* BaNiVS3 in Cmcm, no spin: DFT-r2SCAN volume 18.9 Å³ per atom
* CoRhCl₆ in C2: r2SCAN+U volume 23.2 Å³ per atom
* CsNbTe₃ in Pnna: r2SCAN+rVV10 energy of formation -0.79 eV per atom
* Ge2As2Te5 in P-3m1: r2SCAN+rVV10 density 6.31 g/cm³, cohesive energy 2.98 eV/atom [experiment: density = 6.3 g/cm³ (trigonal, X-ray density)]
* Ti6O11(OH)2 in C2/m: r2SCAN+rVV10 net moment 0.00 μB per atom
* CrO(OH) in P41: r2SCAN+rVV10 largest atomic moment 2.33 μB, magnetisation 0.00 T, lead of parallel spins over the best other order -16 meV per magnetic atom
* Hf₃Pb₂C₂ in R-3m: DFT-r2SCAN net moment 0.00 μB per atom
* Cs4CdSb2 in P63/mmc: DFT-PBE energy of formation -0.42 eV per atom
* FeSi-type cobalt monosilicide: DFT-r2SCAN bulk modulus 247 GPa [experiment: bulk modulus = 207 GPa]
* Sr₄Mn₃O₉ in Immm: r2SCAN+U energy of formation -2.63 eV per atom
* Sr₂NdFe₃O₉ in P-3c1: r2SCAN+U density 6.06 g/cm³, energy above competing phases -2 meV/atom
* Rb₂PdBr₅ in I4/mmm: HSEsol energy of formation -1.19 eV per atom
* SrCa₂MoO₆ in P-1: DFT-r2SCAN density 4.12 g/cm³, energy above competing phases 55 meV/atom, cohesive energy 5.76 eV/atom
* GaCr₂WO₈ in Imm2: r2SCAN+U energy of formation -2.18 eV per atom
* CrO₂Cl₂ in Pmmn: DFT-PBE volume 33.8 Å³ per atom
* RbNi2AlO6 in P-31m, no spin: r2SCAN+rVV10 calculated band gap 1.96 eV
* lithium cyanate in I-4: DFT-r2SCAN energy of formation -1.07 eV per atom
* BaSmRu in Pbcm: DFT-PBEsol volume 28.1 Å³ per atom
* NaEuTiO₄ in Cmcm: DFT-r2SCAN energy of formation -2.96 eV per atom
* LaAsBr₆ in P3: DFT-r2SCAN density 4.02 g/cm³, energy above competing phases 40 meV/atom, cohesive energy 3.21 eV/atom
* MnRhSb in F-43m: DFT-r2SCAN volume 18.9 Å³ per atom [experiment: volume = 19.34 Å³/atom (diffraction)]
* Y₂Cu₃O₆ in C2/m: DFT-r2SCAN largest atomic moment 0.65 μB, magnetisation 0.00 T, lead of parallel spins over the best other order -11.3 meV per magnetic atom
* TiI₂F₂ in I4/mmm: r2SCAN+rVV10 energy of formation -2.24 eV per atom
* SrHfGeO₅ in C2/c: DFT-HSE06 volume 14.1 Å³ per atom
* Hf₅Ga₃ in P6₃/mcm, NM calculation: DFT-r2SCAN density 11.74 g/cm³, cohesive energy 5.55 eV/atom, states at Fermi level 0.87 per eV per atom
* CdMnIrO₆ in P-31c: DFT-r2SCAN volume 11.7 Å³ per atom
* diboron trioxide-II: r2SCAN+U shear modulus 171 GPa, Young's modulus 386 GPa [experiment: B2O3 (amorphous): Young's modulus = 17.5 GPa; B2O3 (amorphous, glass): shear modulus = 6.55 GPa (298 K)]
* wulfenite (PbMoO4) in I41/a: r2SCAN+rVV10 density 6.92 g/cm³, energy above competing phases -95 meV/atom, cohesive energy 5.42 eV/atom [experiment: density = 6.92 g/cm³ (wulfenite, 298 K)]
* magnesium gallium sulfide in I-4: DFT-HSE06 calculated least direct gap 3.91 eV
* Gd₂CS in R-3m: DFT-PBE density 7.53 g/cm³, energy above competing phases -49 meV/atom, cohesive energy 5.81 eV/atom, states at Fermi level 0.06 per eV per atom
* Li₂MgPb in Fm-3m: r2SCAN+rVV10 volume 19.1 Å³ per atom [experiment: volume = 19.49 Å³/atom (diffraction)]
* moly disulfide in R-3m: r2SCAN+rVV10 net moment 0.00 μB per atom